Simulation summary

chalcopyrite silver aluminum diselenide by r²SCAN → unit-cell edge length a 6.003 Å, c-axis lattice parameter 10.910 Å; vs expt.: a = 5.95, c = 10.71 Å (experiment)
calcite-type ferric borate by vdW-DF-cx → unit-cell edge length a 4.629 Å, c-axis lattice parameter 14.367 Å; vs expt.: a = 4.626, c = 14.493 Å (diffraction)
V<sub>5</sub>Ge<sub>3</sub> in I4/mcm, no. 140 by SCAN → unit-cell edge length a 9.520 Å, c-axis lattice parameter 4.788 Å; vs expt.: a = 9.55, c = 4.83 Å (W5Si3 type)
PrB<sub>6</sub> (praseodymium hexaboride) in Pm-3m, no. 221 by HSE → unit-cell edge length a 4.131 Å; vs expt.: a = 4.121 Å (CaB6 type)
B2 TiRu in Pm-3m, no. 221 by LAK → unit-cell edge length a 3.105 Å; vs expt.: a = 3.06 Å
Ga<sub>4</sub>SnS<sub>7</sub> in Pc, no. 7 by LAK → unit-cell edge length a 7.417 Å, b-axis lattice constant 6.479 Å, c-axis lattice parameter 12.642 Å, β 106.25 deg; vs expt.: a = 7.269, b = 6.361, c = 12.408 Å (293 K, X-ray diffraction, on the paper's own axes)
MgCu2-type LuAl<sub>2</sub> by r2SCANh → unit-cell edge length a 7.710 Å; vs expt.: a = 7.742 Å (powder XRD)
diaspore (aluminum oxide hydroxide) by vdW-DF3-opt2 → unit-cell edge length a 9.454 Å, b-axis lattice constant 2.856 Å, c-axis lattice parameter 4.395 Å; vs expt.: a = 9.421, b = 2.845, c = 4.401 Å (diffraction, on the paper's own axes)
half-Heusler HfCoSb in F-43m by r2SCANh → unit-cell edge length a 6.010 Å; vs expt.: a = 6.038 Å
K<sub>2</sub>Te (potassium telluride) in Fm-3m, no. 225 by PBE0 → unit-cell edge length a 8.186 Å; vs expt.: a = 8.168 Å (antifluorite)
Dy2S3 in Pnma by r2SCAN+D4 → unit-cell edge length a 7.270 Å, b-axis lattice constant 3.866 Å, c-axis lattice parameter 15.111 Å; vs expt.: a = 10.624, b = 3.866, c = 10.444 Å (X-ray diffraction, on the paper's own axes)
B2 ErAu by PBE0 → unit-cell edge length a 3.553 Å; vs expt.: a = 3.535 Å (diffraction)
CrF3 in R-3c by optB86b-vdW → unit-cell edge length a 4.899 Å, c-axis lattice parameter 13.321 Å; vs expt.: a = 4.98, c = 13.22 Å (trigonal)
sulvanite (Cu<sub>3</sub>VS<sub>4</sub>) by rVV10 → unit-cell edge length a 5.419 Å; vs expt.: a = 5.38 Å (H2_4, diffraction)
EuB<sub>6</sub> (europium hexaboride) in Pm-3m, no. 221 by vdW-DF-cx → unit-cell edge length a 4.144 Å; vs expt.: a = 4.186 Å (CaB6 type, 300 K)
Zn<sub>2</sub>MoO<sub>4</sub>(TeO<sub>3</sub>) in P2<sub>1</sub>, no. 4 by GGA-PBE → unit-cell edge length a 5.210 Å, b-axis lattice constant 8.763 Å, c-axis lattice parameter 7.397 Å, β 100.94 deg